{"formula": "SnAg3", "sg": "No. 194", "xc": "r2SCAN", "E_f [eV/atom]": 0.02, "experiment": "SnAg3 (Pmmn): formation enthalpy = -18.76 kJ/mol (298.15 K, solid-state EMF at 327-427 K)"}
{"formula": "Mg2HfB6", "sg": "R-3m", "xc": "r2SCAN", "E_f [eV/atom]": -0.43}
{"formula": "Mg3P8Te3", "sg": "No. 11", "xc": "r2SCAN+rVV10", "E_f [eV/atom]": -0.36}
{"formula": "TiPdBa2O5", "sg": "No. 123", "xc": "r2SCAN+rVV10", "E_f [eV/atom]": -2.78}
{"formula": "NiCuAl3", "sg": "Cmcm", "xc": "r2SCAN", "E_f [eV/atom]": -0.44}
{"formula": "Hf4Zn4Cd2Ba7O21", "sg": "No. 65", "xc": "r2SCAN", "E_f [eV/atom]": -2.74}
{"formula": "SnPbNaSbO6", "sg": "No. 146", "xc": "r2SCAN+rVV10", "E_f [eV/atom]": -1.71}
{"formula": "Ge2Si5As", "sg": "P-3m1", "xc": "r2SCAN+D4", "E_f [eV/atom]": 0.00}
{"formula": "InS9", "sg": "No. 148", "xc": "HSE06", "E_f [eV/atom]": 0.02}
{"formula": "GaCaSiAs3", "sg": "No. 9", "xc": "r2SCAN+rVV10", "E_f [eV/atom]": -0.53}
{"formula": "CaMg2", "sg": "P63/mmc", "xc": "r2SCAN", "E_f [eV/atom]": -0.13, "experiment": "formation enthalpy = -38.911 kJ/mol, or -0.13443 eV/atom (298 K)"}
{"formula": "Nd2CaB15H2", "sg": "No. 139", "xc": "r2SCAN", "E_f [eV/atom]": -0.51}
{"formula": "GaInO3", "sg": "No. 161", "xc": "r2SCAN", "E_f [eV/atom]": -1.93}
{"formula": "B9C2N9", "sg": "No. 160", "xc": "PBEsol", "E_f [eV/atom]": -1.18}
{"formula": "Li4Mg2AlSi", "sg": "P-4m2", "xc": "r2SCAN", "E_f [eV/atom]": -0.17}
{"formula": "zinc chloride", "sg": "No. 72", "xc": "r2SCAN+rVV10", "E_f [eV/atom]": -1.38, "experiment": "ZnCl2 (Pna21): formation enthalpy = -415.1 kJ/mol (at 298 K)"}
{"formula": "rutile rhodium dioxide", "xc": "r2SCAN", "E_f [eV/atom]": -0.96, "experiment": "formation enthalpy = -245 kJ/mol (extrapolated from measurements at 850 to 1,050 K, at 298 K, from a solid-state electrochemical cell's emf)"}
{"formula": "TiTaReOs", "sg": "R-3m", "xc": "r2SCAN", "E_f [eV/atom]": -0.63}
{"formula": "Al3In2LiS8", "sg": "No. 44", "xc": "r2SCAN+rVV10", "E_f [eV/atom]": -1.11}
{"formula": "La3Bi2Te3", "sg": "P4/nmm", "xc": "PBEsol", "E_f [eV/atom]": -1.33}
{"formula": "AlZnIr", "sg": "No. 107", "xc": "HSE06", "E_f [eV/atom]": -0.60}
{"formula": "NbCo4TlO7", "sg": "No. 186", "xc": "r2SCAN+U", "E_f [eV/atom]": -1.68}
{"formula": "Mg3WO4H2S2", "sg": "No. 156", "xc": "r2SCAN+rVV10", "E_f [eV/atom]": -2.00}
{"formula": "Cs4Ag2Te3", "sg": "Pm", "xc": "r2SCAN+rVV10", "E_f [eV/atom]": -0.83}